marcasite-type RuSb2 [Pnnm] / r2SCAN+rVV10 / Hill-averaged shear modulus GH 90.15 GPa / E_VRH 220.0 GPa / ν (Hill average) 0.220 / polycrystalline P-wave velocity 5.300 km s⁻¹ / S-wave velocity of the polycrystalline material 3.175 km s⁻¹
tetragonal GeS2 [I-42d] / vdW-DF-cx / Hill-averaged shear modulus GH 17.60 GPa / E_VRH 43.02 GPa / single-crystal elastic constant C11 44.86 GPa / single-crystal elastic constant C12 2.77 GPa / single-crystal elastic constant C13 28.66 GPa; vs measured: GeS2 (amorphous): shear modulus 6.06 GPa (glass, listed for glass transition range), Young's modulus 20 GPa
tetragonal KLaO6Ru2 [P4/mmm] / MACE-MPA-0 (machine-learned potential) / Hill-averaged shear modulus GH 56.88 GPa / E_VRH 153.8 GPa / single-crystal elastic constant C11 227.7 GPa / single-crystal elastic constant C12 131.4 GPa / single-crystal elastic constant C13 140.8 GPa / single-crystal elastic constant C33 284.7 GPa
Co4Ag [C2] / PET-OMat-S (machine-learned potential) / Hill-averaged shear modulus GH 43.37 GPa / E_VRH 118.6 GPa / ν (Hill average) 0.367 / polycrystalline P-wave velocity 4.755 km s⁻¹ / S-wave velocity of the polycrystalline material 2.176 km s⁻¹ / θD from the mean sound velocity 314.9 K
orthorhombic Ge5Ta3 [Pmmm] / PET-OMat-S (machine-learned potential) / Hill-averaged shear modulus GH 62.69 GPa / E_VRH 163.3 GPa / ν (Hill average) 0.303 / polycrystalline P-wave velocity 4.489 km s⁻¹ / S-wave velocity of the polycrystalline material 2.388 km s⁻¹ / θD from the mean sound velocity 308.3 K
tetragonal P6PbSn2Zn3 [P-4m2] / SevenNet-l3i5 (machine-learned potential) / Hill-averaged shear modulus GH 28.10 GPa / E_VRH 72.80 GPa / single-crystal elastic constant C11 106.1 GPa / single-crystal elastic constant C12 27.68 GPa / single-crystal elastic constant C13 46.36 GPa / single-crystal elastic constant C33 81.53 GPa
cubic Li3Sb [Fm-3m] / PET-OMat-S (machine-learned potential) / Hill-averaged shear modulus GH 23.44 GPa / E_VRH 56.38 GPa / single-crystal elastic constant C11 43.03 GPa / single-crystal elastic constant C12 25.92 GPa / single-crystal elastic constant C44 44.72 GPa
tetragonal K2Se4SiZn [I-4] / PET-MAD-S 1.6 (machine-learned potential) / Hill-averaged shear modulus GH 11.77 GPa / E_VRH 31.03 GPa / single-crystal elastic constant C11 64.13 GPa / single-crystal elastic constant C12 22.62 GPa / single-crystal elastic constant C13 19.86 GPa / single-crystal elastic constant C33 27.33 GPa
cubic ordered Ga0.25In0.75N [P-43m] / SevenNet-l3i5 (machine-learned potential) / Hill-averaged shear modulus GH 56.30 GPa / E_VRH 148.6 GPa / single-crystal elastic constant C11 178.8 GPa / single-crystal elastic constant C12 116.9 GPa / single-crystal elastic constant C44 84.00 GPa / ν (Hill average) 0.320
W2MoO9 [Cmmm] / PET-MAD-S 1.6 (machine-learned potential) / Hill-averaged shear modulus GH 111.0 GPa / E_VRH 272.7 GPa
cubic Sn3SrTe4 [Pm-3m] / GGA-PBE / Hill-averaged shear modulus GH 22.44 GPa / E_VRH 56.34 GPa / single-crystal elastic constant C11 101.1 GPa / single-crystal elastic constant C12 6.99 GPa / single-crystal elastic constant C44 12.98 GPa
orthorhombic MoTaW2 [Pmmm] / PET-MAD-S 1.6 (machine-learned potential) / Hill-averaged shear modulus GH 97.73 GPa / E_VRH 252.7 GPa / ν (Hill average) 0.293 / polycrystalline P-wave velocity 4.511 km s⁻¹ / S-wave velocity of the polycrystalline material 2.442 km s⁻¹ / θD from the mean sound velocity 319.8 K
trigonal AlAs6Ga4In [P3m1] / GFN1-xTB (tight binding) / Hill-averaged shear modulus GH 25.60 GPa / E_VRH 67.21 GPa / single-crystal elastic constant C11 96.66 GPa / single-crystal elastic constant C12 44.41 GPa / single-crystal elastic constant C13 33.17 GPa / single-crystal elastic constant C33 124.8 GPa
tetragonal C2HfTa [P4/mmm], at the lattice parameters of TiTaC2 / SevenNet-l3i5 (machine-learned potential) / Hill-averaged shear modulus GH 211.6 GPa / E_VRH 543.0 GPa / single-crystal elastic constant C11 673.6 GPa / single-crystal elastic constant C12 382.1 GPa / single-crystal elastic constant C13 187.0 GPa / single-crystal elastic constant C33 899.2 GPa; vs measured: unstrained C2HfTa (alloy, Fm-3m): Young's modulus 549 GPa (95.7% dense)
tetragonal AlN2Y [P4/mmm], at the lattice parameters of YScN2 / PET-OMat-S (machine-learned potential) / Hill-averaged shear modulus GH 105.9 GPa / E_VRH 248.5 GPa / single-crystal elastic constant C11 297.4 GPa / single-crystal elastic constant C12 6.46 GPa / single-crystal elastic constant C13 77.63 GPa / single-crystal elastic constant C33 222.6 GPa
ScBiFe2O6 [R3] / MACE-MPA-0 (machine-learned potential) / Hill-averaged shear modulus GH 54.26 GPa / E_VRH 143.1 GPa / single-crystal elastic constant C11 238.2 GPa / single-crystal elastic constant C12 123.3 GPa / single-crystal elastic constant C13 80.94 GPa / single-crystal elastic constant C33 171.1 GPa